According to r²SCAN, SrLa2O4 (I-42d) has an average volume per atom of 15.3 Å3/atom.
At the r²SCAN level, interstitial hydrogen (Hᵢ) in potassium iron cobalt arsenide K₃Fe₂Co₁₀As₃₆ (#2) shows a single-atom hydrogen binding energy in the host of -1.07 eV, a relaxation volume of one H interstitial of 5.2 Å³ and a difference in total cell magnetic moment (with minus without one interstitial H atom) of 1.27 μ_B.
At the HSE level, the barium strontium carbide BaSrC₃ (#11) shows a computed energy band gap of 0.79 eV.
At the r2SCAN+rVV10 level, a neutral fluorine vacancy defect (Vac_F) in NaSr₂Mg₂O₂F₅ (#139) shows a vacancy formation energy of the most electronegative element of 6.97 eV and a net magnetic moment of the vacancy supercell relative to the pristine supercell of 1 μ_B.
According to r2SCAN+U, SrCu3Ti4O12 (Im-3) has a B0 of 224 GPa.
At the r2SCAN+rVV10 level, RbY₂AsTe₂ (#164) shows a shear modulus of elasticity of 28 GPa and an E-modulus of 69 GPa.
According to r²SCAN, the strontium mercury ruthenium oxide SrHg₃Ru₄O₁₂ (#12) has a site magnetic moment (max.) of 1.28 μ_B, a saturation magnetization of 0.00 T, a magnitude of the spin polarization at the Fermi level of 0.00 % and an energetic preference for ferromagnetism over the lowest-lying alternative ordering of -199 meV per magnetic atom.
According to r²SCAN, a neutral O vacancy in Ru2Ta3O10 (P21/c) has a net magnetic moment of the vacancy supercell relative to the pristine supercell of 0.00 μ_B.
Measurements on HgMoO4 (C2/c) find a volume of 13.58 Å³/atom (diffraction). According to r2SCAN+D4, the mercury molybdenum oxide HgMoO₄ (#15) has an average volume per atom of 13.6 Å3/atom.
At the r²SCAN level, Y₅Zr₂N₆F₂ (#166) shows a B0 of 117 GPa.
At the r²SCAN level, Zn₃TeO₆ (#148) shows a B0 of 138 GPa.
According to HSE, YInTe2 (R-3m) (carriers: both) has a minimum eigenvalue of the electron effective mass tensor at the HSE06 level of 0.37 m_e, a HSE06 conduction-band effective mass in the heavy-mass direction of 2.52 m_e, an assured electron DOS mass mde calculated with the HSE06 hybrid functional of 2.22 m_e, an electron Fermi-surface complexity factor calculated with the HSE06 hybrid functional of 8.8, an assured electron complexity factor (HSE06) of 8.8 and a minimum vertical separation between the two lowest conduction bands near the CBM (HSE06) of 0.47 eV.
At the r2SCAN, with faces that a learned potential relaxed and DFT didn't level, BaCd2WN4 (I-42m) (face: (0 0 1)) shows an E_form of a 5 nm particle from MLFF-relaxed slabs not re-relaxed in DFT of -0.306 eV atom⁻¹.
At the r²SCAN level, the yttrium magnesium iodide Y₄MgI (#187) shows an E_f of -0.26 eV atom⁻¹.
At the r²SCAN level, MoAs2S (P-1) shows an average volume per atom of 20.6 Å3/atom.
At the r2SCAN+rVV10 level, the (11-20) surface of Mg2HgSe2 (P3c1) shows an E_surf of 0.38 J m⁻².